Q: What does r2SCAN+rVV10 give for P-3m1 Ta2C(0001) on R-3m B6P(0001), fit 2?
A: The shortest film–substrate distance is 2.34 Å and the interface dipole (ID) is -0.0322 eV.

Q: What does r2SCAN give for LaGe on Si(001)?
A: The areal energy density of the interface is 0.280 J m-2.

Q: What does r2SCAN+rVV10 give for Lu2O3 (100) covered by TaSe3 (001)?
A: The shortest film–substrate distance is 1.84 Å and the interface dipole (ID) is 1.23 eV.

Task: estimate the an optimally tuned hybrid with spin-orbit coupling result for Dion–Jacobson Nb2LaRbO7 (No. 123).
Answer: theoretical VBM–CBM gap 3.63 eV

Q: What does r2SCAN+rVV10 with HSE06 band edges give for Amm2 BaTiO3(100) on P213 ZrOS(100), fit 2?
A: The valence band offset of BaTiO3 with respect to ZrOS is -1.61 eV and the conduction band offset of BaTiO3 with respect to ZrOS is -1.58 eV.

Q: What does r2SCAN+rVV10 give for P3121 AlAsO4(0001) on P63/mmc MoSe2(0001)?
A: The interface separation energy is 0.290 J m-2, the shortest film–substrate distance is 2.88 Å and the interface dipole (ID) is 0.374 eV.

Task: estimate the r2SCAN+rVV10 result for P6/mmm NbAu2(10-10) on P-3m1 Pr2O2S(01-11).
Answer: shortest film–substrate distance 2.04 Å and interface dipole (ID) 1.40 eV

Q: What does r2SCAN give for YIn(BO3)2 (R-3)?
A: The volumetric mass density is 4.77 g cm⁻³, the E_hull (compound itself excluded from the hull) is 15 meV atom⁻¹ and the cohesive energy per atom is 6.41 eV/atom.

Task: estimate the r2SCAN result for cubic strontium titanium trioxide (No. 221).
Answer: cell volume per atom 11.9 A^3/atom
In experiments on SrTiO3 (Pm-3m), the volume is 11.91 Å³/atom (diffraction).

Q: What does r2SCAN+rVV10 give for RbN3 (101) covered by Ba4Ta2O9 (10-12)?
A: The interface separation energy is 0.727 J m-2, the shortest film–substrate distance is 2.65 Å and the interface dipole (ID) is -0.481 eV.

Q: What does r2SCAN+rVV10 with HSE06 band edges give for an YOI/Mo0.25W0.75Te2 van der Waals heterostructure?
A: The conduction band offset of YOI with respect to Mo0.25W0.75Te2 is 1.16 eV.

Task: estimate the r2SCAN+rVV10 result for Ta2C (0001) covered by Ta2AlC (0001).
Answer: interface separation energy 6.95 J m-2, shortest film–substrate distance 3.01 Å and Φ(Ta2AlC) − Φ(Ta2C) 0.0626 eV

Task: estimate the r2SCAN+rVV10 result for hexagonal MoTe2 (0001) covered by OsSb2 (010), lattice match 2.
Answer: interface separation energy 0.403 J m-2, shortest film–substrate distance 3.48 Å and interface dipole (ID) 0.148 eV

Q: What does a dielectric-dependent hybrid+SOC give for the junction between SrZrO3 and SrSnO3 on a (001) LaScO3 substrate?
A: The valence band offset of SrZrO3 with respect to SrSnO3 is 0.106 eV, the theoretical bandgap of SrZrO3 is 5.90 eV and the theoretical bandgap of SrSnO3 is 4.25 eV.

Task: estimate the r2SCAN with HSE06 band edges result for Re on AlP(110) (remark: this method failed a lab check: a barrier's change between two contacts on one III–V crystal; this method failed a lab check: a barrier's change between two nitrides or other such compounds on Si or Ge).
Answer: electron barrier height 0.523 eV and hole barrier height 1.73 eV

Task: estimate the r2SCAN+rVV10 result for tetragonal BaTiO3 (100) covered by Y3Ge5 (001) (remark: this method failed a lab check: work of separation).
Answer: interface separation energy 1.31 J m-2

Q: What does r2SCAN+rVV10 with HSE06 band edges give for a film of AlGaN2 (100) [wurtzite (11-20)] on WO3 (001)?
A: The valence band offset of AlGaN2 with respect to WO3 is 1.53 eV and the conduction band offset of AlGaN2 with respect to WO3 is 4.26 eV.

Task: estimate the r2SCAN+rVV10 result for NiCl2 (0001) covered by Ag (111).
Answer: shortest film–substrate distance 3.05 Å and interface dipole (ID) -0.691 eV

Task: estimate the r2SCAN+rVV10 with HSE06 band edges result for the MgPd (100)/tetragonal BaTiO3 (100) interface (remark: this method failed a lab check: a barrier's change between two metals on one substrate).
Answer: electron barrier height 0.00725 eV and hole barrier height 3.28 eV

Task: estimate the r2SCAN+rVV10 result for BaMg2Sb2 (0001) covered by Mo5Si3 (110) (remark: this method failed a lab check: work of separation).
Answer: interface separation energy 1.62 J m-2

Q: What does r2SCAN+rVV10 give for P-3m1 La2O3(0001) on Ibam Ba2ZnSb2(110)?
A: The interface separation energy is 0.546 J m-2, the shortest film–substrate distance is 2.55 Å and the interface dipole (ID) is 0.242 eV.

Q: What does r2SCAN+rVV10 give for Ag2SeO4 (111) covered by LaTe (100)?
A: The shortest film–substrate distance is 2.08 Å and the interface dipole (ID) is -1.69 eV.

Q: What does r2SCAN+rVV10 give for Fd-3m Ge(110) on P4/nmm BaHfN2(001), fit 2?
A: The interface separation energy is 0.571 J m-2, the shortest film–substrate distance is 3.63 Å and the interface dipole (ID) is 2.63 eV.

Q: What does r2SCAN+rVV10 give for NbGa3 (101) covered by 1T'-MoTe2 (001)?
A: The interface separation energy is 1.04 J m-2, the shortest film–substrate distance is 2.69 Å and the Φ(MoTe2) − Φ(NbGa3) is 0.189 eV.

Task: estimate the r2SCAN+rVV10 with HSE06 band edges result for W (110) bonded to polar orthorhombic hafnia-type ZrO2 (110).
Answer: electron barrier height 1.73 eV

Task: estimate the r2SCAN+rVV10 with HSE06 band edges result for 1L ZrS2 in contact with TiS2 (remark: this method failed a lab check: a barrier's change between two contacts, against spectra).
Answer: electron barrier height 0.863 eV and hole barrier height 1.12 eV

Task: estimate the r2SCAN+rVV10 with HSE06 band edges result for a film of ScPdSb (100) on Si (100), lattice match 2.
Answer: valence band offset of ScPdSb with respect to Si 0.592 eV and conduction band offset of ScPdSb with respect to Si -0.124 eV

Q: What does HSE06 with r2SCAN's spin-orbit shift give for Mo0.25W0.75Se2 on SnSe?
A: The theoretical bandgap of SnSe is 1.51 eV and the theoretical bandgap of Mo0.25W0.75Se2 is 1.74 eV.

Task: estimate the r2SCAN+rVV10 result for MoSe2 (0001) covered by LaInO3 (110).
Answer: interface separation energy 0.357 J m-2, shortest film–substrate distance 3.17 Å and interface dipole (ID) -0.305 eV

Q: What does r2SCAN+rVV10 give for Pbcm PbO(100) on P-3m1 SrMg2Sb2(0001)?
A: The interface separation energy is 0.335 J m-2, the shortest film–substrate distance is 3.10 Å and the interface dipole (ID) is -0.317 eV.

Q: What does r2SCAN+rVV10 give for F-43m NiMnSb(100) on I4/mmm SnF4(001) (remark: this method failed a lab check: work of separation)?
A: The interface separation energy is 1.00 J m-2.

Task: estimate the r2SCAN+rVV10 with HSE06 band edges result for the bcc W (110)/BaSnO3 (100) interface (remark: this method failed a lab check: a barrier's change between two metals on one substrate).
Answer: electron barrier height -0.516 eV and hole barrier height 3.10 eV